molybdenite (molybdenum disulfide) [P6$_{3}$/mmc], Mo-site Fe ($\mathrm{Fe_{Mo}}$), 1 of 8 replaced / GGA-PBEsol / net spin magnetization integrated over the cell: 2 μ_B / highest spin moment of any atom: 1.898 μ_B
CdBiS2Br [C2/m] / r²SCAN / cell volume per atom: 25.4 Å3/atom [lab value: volume = 24.94 Å³/atom (293 K, diffraction)]
CrTaO4 [I-4m2] / r²SCAN / magnetic moment per atom: 0.50 μB per atom
titanium monosilicide [Cmmm], (010) surface plane, 22.7 Å slab / GGA-PBEsol / surface energy per unit area: 1.38 J/m^2
L10 AuCu / MACE-MPA-0 (machine-learned potential) / formation energy from the elements: -0.05 eV/atom [lab value: formation enthalpy = -18 kJ/mol (at 320 K, by liquid tin solution calorimetry)]
InGaAl2N4 [P-42m], Ge substituting for In, 1 in 4 / GGA-PBE / calculated largest spacing between adjacent energy levels near the Fermi level: 2.015 eV / calculated energy gap between occupied and unoccupied states: 0.000 eV
Pb3Sn3S5Se [Cm] / GGA-PBEsol / calculated energy gap between occupied and unoccupied states: 0.149 eV
O'3-NaNiO2 [C2/m], (100) surface, 10.0 Å film / HSE03 / calculated band gap: 1.57 eV
bcc molybdenum, (001) surface plane, 11.0 Å slab / SCAN / DOS within ~0.2 eV of E$_{F}$: 0.918 states/eV per atom
Ag1 Br2 Cu1 [R3m], (11-20) surface plane, 8.4 Å slab / GGA-PBE / ionization energy: 5.20 eV
Mg3 S1 Se2 [P-3m1], (10-10) surface plane, 6.6 Å slab / r²SCAN / average distance from each atom to its closest neighbor: 2.434 Å / slab thickness d between the centres of the outermost atoms: 5.571 Å / shortest interatomic contact: 2.318 Å
Mo1 Rh1 [R-3m], neutral Rh monovacancy ($\mathrm{V_{Rh}}$), Mo-rich limit, 32-atom supercell under -1% (0001) biaxial strain ({111} of the parent cubic lattice) / PBEsol+D3(BJ)-ATM / defect formation enthalpy ΔH$_{f}$: 3.49 eV
Ag1 Ba3 N1 [P6$_{3}$/mmc] / PET-OMAD-S (machine-learned potential) / C11: 43.96 GPa / C12: 19.76 GPa / C13: 6.71 GPa / C33: 54.21 GPa / C44: -3.67 GPa / highest Γ-point phonon frequency of the simulation cell: 412.0 cm^-1
vanadium disilicide, (0001)-oriented film, thickness ~8 Å, Ta replacing the outermost V atoms / GGA-PBEsol (remark: doubtful) / DOS within ~0.2 eV of E$_{F}$: 0.745 states/eV per atom
C1 Co1 Ir3 [P4/mmm] / GGA-PBE / crystal density: 16.92 g/cm3 / average distance from each atom to its closest neighbor: 2.151 Å / lattice parameter a: 4.026 Å / length of lattice vector c: 3.921 Å / average nearest-neighbor distance around Co (CN = 2): 1.960 Å / average nearest-neighbor distance around Ir (CN = 2): 2.279 Å
ordered Cd$_{0.5}$Zn$_{0.5}$O [Cm], (010) surface plane, 5.1 Å slab / HSE / calculated band gap: 2.41 eV